Calculated properties

rock-salt CsCl [Fm-3m], (001) surface, 10.3 Å film | HSE06@PBE | computed band gap 5.92 eV [observed: bulk CsCl (Pm-3m): band gap 8.3 eV]
AgCl6Rb2Sb [Fm-3m, cubic] | PBEsol | computed band gap 1.09 eV
YNb6Sn6 [P6/mmm] | PBEsol | computed band gap 0.00 eV
SZn, slab cut parallel to the (10-10) plane, approx. thickness 10 Å, O instead of the outermost S | LDA | computed band gap 1.45 eV
In3Ga3Sb2As4 [Cm] | PBEsol0 (remark: doubtful: the step to a band edge, which was taken from another method's bands, may not hold here) | computed band gap 0.65 eV
HfPtSe2Te2, atomically thin sheet | HSEsol (remark: doubtful: the cells may differ in a second way, such as a distortion that only some of them made, so their differences needn't come from the stated change) | computed band gap 0.51 eV
MoSi6W2 [Fmmm, orthorhombic], (001) slab, t_film = 6.8 Å | PBEsol | computed band gap 0.00 eV
CdPbSSe [R3m, rhombohedral], (11-20) slab, t_film = 6.1 Å | PBEsol | computed band gap 1.54 eV
YTaO4 [P21] | HSE06@PBE | computed band gap 5.07 eV [observed: YTaO4 (phase not stated): optical gap 5.0 eV (luminescence excitation spectrum)]
BiIS [Pnma, orthorhombic], (010) slab, t_film = 4.2 Å | PBE | computed band gap 1.91 eV [observed: bulk BiIS (Pnma): band gap 1.5 eV (powder, room-temperature diffuse reflectance)]
GaNaSSe [P3m1, trigonal] | PBE0 | computed band gap 2.56 eV
rock salt BiSc | MS2 | computed band gap 0.00 eV